First-principles data

Calculations on the (11-20) face of In4AlP4As (space group No. 160) (thickness t = 8.3 Å) with MS2 yield an EA of 3.96 eV. Calculations on the (10-11) face of hexagonal diamond (carbon) (H-passivated thin film, t = 8.7 Å) with DFT (PBE) yield an EA of 0.85 eV. Calculations on the (0 0 1) face of indium monoarsenide (InAs) (space group No. 205) (thickness t = 3.7 Å) with DFT (PBE) yield an EA of 3.59 eV. Experiment gives InAs (F-43m) an electron affinity of 4.9 eV (300 K). With DFT-LDA, we obtain for a sheet of Hf4ZrS10 (space group C2/m) (2 layers) an EA of 5.46 eV. With r2SCAN meta-GGA, we obtain for an atomically thin sheet of MgP2SnS6 an EA of 3.71 eV. Calculations on the (1 0 0) face of In2GaSb3 (space group No. 119) (thickness t = 4.6 Å) with DFT (PBE) yield an EA of 4.03 eV. With r²SCAN+rVV10, we obtain for a sheet of Th2SeS5 (space group Pm) (2 layers) (remark: doubtful) an EA of 4.53 eV. With HSE06 hybrid DFT, we obtain for an atomically thin sheet of sodium hexabromorhenate(IV) (Na2ReBr6) an EA of 4.63 eV. With DFT (PBE), we obtain for an atomically thin sheet of HfZrSe4 an EA of 5.08 eV. With DFT (PBEsol), we obtain for the (001) surface of monoclinic ZrO2 (space group P21/c) (5.2 Å film) an EA of 3.19 eV. Experiment gives ZrO2 (phase not stated) an electron affinity of 2.5 eV. Calculations on the (100) surface of Li2ScInO4 (space group I-4m2) (4.2 Å film) with DFT (PBEsol) yield an EA of 2.90 eV. With revTPSS, we obtain for an atomically thin sheet of In3Al2GaSe6 (remark: doubtful) an EA of 3.83 eV. Calculations on the (10-10) face of wurtzite cadmium(II) selenide (space group No. 186) (thickness t = 14.8 Å) with HSEsol yield an EA of 4.30 eV. Experiment gives CdSe (P63mc) an electron affinity of 4.95 eV (approximate value). With DFT-LDA, we obtain for a sheet of BSb (space group Fmm2) (1 layer) an EA of 4.44 eV. Calculations on the (0001) face of alpha-gallium sesquioxide (thickness t = 6.8 Å) with PBE+D3(BJ) yield an EA of 4.23 eV. Measurements on Ga2O3 (β) find an electron affinity of 4 eV (bulk). With HSE06+D3(BJ)-ATM, we obtain for the (100) surface of LiLaTiO4 (space group P4/nmm) (3.8 Å film) an EA of 1.82 eV. Calculations on the (1 0 0) face of SnSiO4 (space group No. 113) (thickness t = 9.1 Å) with PW91 yield an EA of 5.60 eV. With DFT (PBEsol), we obtain for an atomically thin sheet of GeBiSbTe4 (remark: doubtful) an EA of 4.78 eV. Calculations on the (1 0 0) face of Al3P2As (space group No. 44) (thickness t = 3.9 Å) with revPBE+D3(BJ) yield an EA of 3.44 eV. With optB88-vdW, we obtain for the (11-20) face of SnSiGe2 (space group No. 156) (H-passivated thin film, t = 6.1 Å) an EA of 3.22 eV. Calculations on an atomically thin sheet of diarsenic tritelluride (As2Te3) (space group No. 12) (number of layers: 3) with DFT-LDA yield an EA of 4.50 eV. Calculations on the (110) surface of SiTe2 (space group I-42d) (6.7 Å film) with DFT (PBEsol) yield an EA of 4.15 eV. With DFT (PBEsol), we obtain for the (110) surface of zinc-blende GaP (space group F-43m) (15.4 Å film) an EA of 4.30 eV. Experiment gives it an electron affinity of 3.74 eV ((110) face, photoemission ionisation energy less the band gap). With DFT (PBE), we obtain for an atomically thin sheet of Ge4H an EA of 4.10 eV. Calculations on the (11-20) face of norsethite BaMgC2O6 (space group No. 166) (thickness t = 5.0 Å) with DFT-LDA yield an EA of 2.87 eV. Calculations on an atomically thin sheet of SnBiSbTe4 (space group No. 160) (1-layer-thick film) with rev-vdW-DF2 yield an EA of 4.52 eV. With DFT (PBEsol), we obtain for the (10-10) surface of CrF3 (space group R-3c) (7.1 Å film) an EA of 5.81 eV. Calculations on the (110) surface of thortveitite-type In2Ge2O7 (space group C2/m) (15.9 Å film) with DFT-LDA yield an EA of 6.33 eV. With PBE+D3(BJ), we obtain for a slab cut parallel to the (10-10) plane of magnesium telluride (MgTe) (ca. 12 Å thick, outermost tellurium exchanged for sulfur) an EA of 3.38 eV. With r2SCAN meta-GGA, we obtain for an atomically thin sheet of boron monoarsenide (BAs) (space group No. 194) (number of layers: 4) an EA of 5.05 eV. With r²SCAN+rVV10, we obtain for an atomically thin sheet of magnesium indium selenide (MgIn2Se4) (space group No. 166) (1-layer-thick film) an EA of 4.44 eV. Calculations on the (0 0 1) face of burnt lime (CaO) (thickness t = 19.4 Å) with DFT-LDA yield an EA of 1.07 eV. Experiment gives CaO (Fm-3m) an electron affinity of 0.8 eV (approximate).